[GFN1-xTB (tight binding)] Ge5Si11 in Pm: volume = 22.7 Å³ per atom
[LAK] orthorhombic ordered SrHf0.5Ti0.5O3 in Pmm2, orthorhombic: hole mass (harmonic mean over directions) = 1.309 m_e
[optB88-vdW] C2SbV, 2D sheet, +2.4% biaxial strain in its plane (remark: doubtful): electron affinity = 5.21 eV
[MACE-MPA-0 (machine-learned potential)] trigonal ordered Cd0.25Hg0.25Zn0.5S in P3m1, trigonal: shear modulus (Hill average) = 21.26 GPa, Young's modulus (Hill average) = 56.67 GPa, elastic constant C11 = 83.14 GPa, elastic constant C12 = 43.84 GPa, elastic constant C13 = 35.94 GPa, elastic constant C33 = 112.2 GPa
[vdW-DF-C09] trigonal ordered CuIn0.5Al0.5O2 in P-3m1, trigonal: computed band gap = 0.58 eV
[DFT (PBEsol)] trigonal CrN3Ti2 in P-3m1, trigonal, +6.75% shear strain between [1-100] and [0001]: magnetic moment = 0.33 μB per atom
[HSE06 hybrid DFT] tetragonal AlLa2O6Y in P4/mmm, tetragonal: computed band gap = 3.23 eV
[DFT (PBE)] tetragonal ordered BeSe0.5S0.5 in P-4m2, tetragonal: formation energy = -0.91 eV per atom
[HSE06 hybrid DFT] TiS2 (titanium disulphide), 2D sheet: computed band gap = 0.81 eV
[DFT (PBEsol)] rhombohedral ordered In0.5Ga0.25Al0.25P in R3m, rhombohedral, on the lattice of In2GaAlAs4: computed smallest direct gap = 0.400 eV
[LAK] trigonal Al2AsInP2 in P3m1, trigonal, +1.12% shear strain between [1-100] and [11-20] (remark: doubtful): electron effective mass = 0.38 electron masses
[PW91] rhombohedral RuSi in R-3m, rhombohedral: density of states within about 0.2 eV of the Fermi level = 0.569 states/eV per atom, mean Fermi velocity = 5.973 10⁵ m/s
[PBE+D3(BJ)] TiPt2SeTe5 in P3m1: volume = 24.3 Å³ per atom
[DFT-LDA] orthorhombic ordered GeSe0.5Te0.5 in Pmn21, orthorhombic, +1.12% shear strain between [001] and [010]: energy relative to the unstrained cell = 0.168 meV/atom, shear stress = 0.197 GPa, hole mass (harmonic mean over directions) = 0.254 m_e
[DFT (PBEsol)] tetragonal Ag4O4V in I-4, tetragonal, +1% biaxial strain in the (100) plane, other dimensions held: mean distance to the nearest neighbour = 1.963 Å, shortest distance from Ag to its first shell of neighbours = 2.249 Å, longest distance from Ag to its first shell of neighbours = 2.416 Å
[PET-OMat-S+D3(BJ) (machine-learned potential)] tetragonal Cl6PbRb2Sn in P4/mmm, tetragonal: volume = 35.0 Å³ per atom
[DFT (PBEsol)] orthorhombic ordered Ge0.125Si0.875 in Pmm2, orthorhombic: lattice constant a = 3.862 Å, lattice constant b = 7.729 Å, lattice constant c = 5.451 Å, density = 2.747 g/cm³, mean distance to the nearest neighbour = 2.356 Å
[DFT (PBE)] tetragonal BiNaO6Sn2 in P4mm, tetragonal, at 4.5 GPa: volume = 13.5 Å³ per atom
[DFT (PBEsol)] VNiSb in F-43m: magnetic moment = 0.66 μB per atom
[LAK] cubic RuTi in Pm-3m, cubic, at 3 GPa: volume = 14.8 Å³ per atom; vs experiment: RuTi (Pm-3m) at ambient pressure: volume 14.42 Å³/atom (diffraction)
[PBE+D2] FH3O, 2D sheet: ionization energy = 8.89 eV
[DFT (PBE)] tetragonal FeNi in P4/mmm, tetragonal, on the lattice of FePd: magnetic moment = 1.74 μB per atom; vs experiment: unstrained Fe0.5Ni0.5 (alloy, Fm-3m): saturation moment per atom 1.69 μB (experimental value quoted from Swartzendruber et al.)
[DFT (PBEsol)] orthorhombic ordered Ba0.5Sr0.5TiO3 in Pmm2, orthorhombic, +2.25% uniaxial strain along [100], other dimensions held (remark: doubtful): hole mass (harmonic mean over directions) = 1.152 m_e
[DFT (PBEsol)] hexagonal Gd2O3 in P-3m1: volume = 13.9 Å³ per atom; vs experiment: Gd2O3 (Ia-3): volume 15.70 Å³/atom (diffraction)